Calculated properties

When TeOF$_2$ (Pca2$_1$, orthorhombic) is calculated with r²SCAN+rVV10, the atomic volume is 15.8 Å^3/atom. In experiments on TeOF2 (P21), the volume is 15.07 Å³/atom (diffraction). We ran r²SCAN on Zn$_2$SrGe$_2$ (I4/mmm, tetragonal) and found that its atomic volume is 20.5 Å^3/atom. We ran r²SCAN on NpCr$_3$Na$_4$S$_8$ (R$\bar{3}$m, rhombohedral) and found that its atomic volume is 19.4 Å^3/atom. When Pt$_9$VHf$_2$ (P4/mmm, tetragonal) is calculated with r²SCAN, the atomic volume is 15.7 Å^3/atom. When Sc$_3$SBr$_7$ (P3m1, trigonal) is calculated with r²SCAN+rVV10, the atomic volume is 28.1 Å^3/atom. When LaPd4In8 (I4/mmm) is calculated with r²SCAN, the atomic volume is 20.7 Å^3/atom. When Tl2NpPuS4 (P2/m) is calculated with r²SCAN+rVV10, the atomic volume is 27.0 Å^3/atom. When TlAsF$_4$ (C2, monoclinic) is calculated with r²SCAN, the atomic volume is 18.7 Å^3/atom. When Ga$_2$Cu$_2$MgCa (P$\bar{3}$m1, trigonal) is calculated with r²SCAN, the atomic volume is 18.2 Å^3/atom. When Ca3Th2PuN6 (C2/m) is calculated with r²SCAN, the atomic volume is 16.3 Å^3/atom. We ran r²SCAN on Nb$_2$Na$_2$Se$_3$S (P3m1, trigonal) and found that its atomic volume is 19.8 Å^3/atom. We ran r²SCAN+U on Pt$_4$Cu$_3$YO$_{12}$ (Im$\bar{3}$, cubic) and found that its atomic volume is 10.7 Å^3/atom. We ran r²SCAN+rVV10 on C$_5$H$_8$BrCuF$_2$NO$_2$ (P2$_1$/m, monoclinic) and found that its atomic volume is 10.3 Å^3/atom. As measured, it has a volume of 10.76 Å³/atom (89 K, diffraction). When PtNiCo (I4mm, tetragonal) is calculated with r²SCAN, the atomic volume is 12.4 Å^3/atom. We ran r²SCAN on Ru$_2$CoZrC (P4/mmm, tetragonal) and found that its atomic volume is 12.8 Å^3/atom. We ran r²SCAN on CoZrSc$_2$ (P4/mmm, tetragonal) and found that its atomic volume is 19.7 Å^3/atom.